First-principles data

Calculations on 2H-TaS2 in P6_3/mmc with rVV10 yield a mean atomic volume of 20.1 Å³/atom. Experimentally, it has a volume of 19.18 Å³/atom (diffraction).